DFT results

Y3Au3Sb4 in I-43d, (001) in-plane biaxial strain of +1.2% by r2SCAN -> atomic volume 24.6 Å^3/atom; vs measured: unstrained Y3Au3Sb4 (I-43d): volume 23.66 Å³/atom (diffraction)
CoNi3Ge2Si2 in Pm, uniaxially strained by +0.5% along [001] by PBEsol -> atomic volume 12.4 Å^3/atom
ordered Ga0.75Al0.25As in P3m1, P = 3 GPa by PBE -> atomic volume 22.9 Å^3/atom
Pt3Al in Pm-3m by SevenNet-l3i5 (machine-learned potential) -> atomic volume 15.1 Å^3/atom
AgCuAl3 in Cm by PBEsol -> atomic volume 15.1 Å^3/atom
fcc titanium by GFN1-xTB (tight binding) -> atomic volume 18.3 Å^3/atom; vs measured: Ti (P63/mmc): volume 17.66 Å³/atom (diffraction)
SrCoPO2 in P4/mmm by PBEsol -> atomic volume 13.7 Å^3/atom
La2MnVO6 in P4/mmm by PBE -> atomic volume 11.9 Å^3/atom